Calculated properties

Compound & Symmetry & Theory & Mean atomic volume [Å^3/atom] & experiment \\
\hline
MgHf5OsRh4 & R3m, #160 & PBE & 17.6 & - \\
Heusler Ba2HgSn & - & PBE & 38.1 & - \\
Ba3Ni4C16 & Fmmm, #69 & r2SCAN+rVV10 & 14.3 & - \\
RbAgHg2I6 & P1, #1 & r2SCAN+rVV10 & 39.4 & - \\
RbAuBr3Cl & C2 & r2SCAN+rVV10 & 31.2 & - \\
Na4SiSe2S2 & P21212 & PBE & 25.3 & - \\
K2LiYH5 & P4/nmm, #129 & PBE & 15.2 & - \\
EuMgHF3 & Cmc21 & r2SCAN & 12.9 & - \\
Ta12Mo2Ni5 & F222, #22 & r2SCAN & 15.9 & - \\
Mn2F5 & Immm, #71 & r2SCAN+U & 13.6 & - \\
ordered CuBr1.5Cl0.5 & P1, #1 & optB86b-vdW & 24.1 & - \\
KEu2TaO5 & Immm, #71 & PBE & 15.7 & - \\
SbSiSeS2 & P-1, #2 & rev-vdW-DF2 & 24.4 & - \\
I2O5 & C2, #5 & r2SCAN+D4 & 14.7 & - \\
Ca2Zr3Ni5Sb5 & I-4m2 & PBE & 20.2 & - \\
L21 Rh2CoSn & - & r2SCAN & 14.7 & - \\
Mn2Fe7Co8B2 & Cmmm, #65 & PBE & 10.8 & - \\
K3Ni2F8 & Pmma, #51 & HSE06 & 15.2 & - \\
KSnSb & P63mc, #186 & r2SCAN+rVV10 & 36.3 & volume = 35.89 Å³/atom (diffraction) \\
Cs2TlBiF6 & Fm-3m, #225 & PBE & 24.8 & volume = 23.01 Å³/atom (diffraction) \\
Ba2CuSbO6 & Fm-3m, #225 & r2SCAN & 13.2 & - \\
Cu3PaTe4 & P-43m, #215 & r2SCAN & 29.0 & - \\
MgFeSn4 & I422, #97 & PBEsol & 21.0 & - \\
BeCrO4 & I-4, #82 & PBEsol & 16.4 & - \\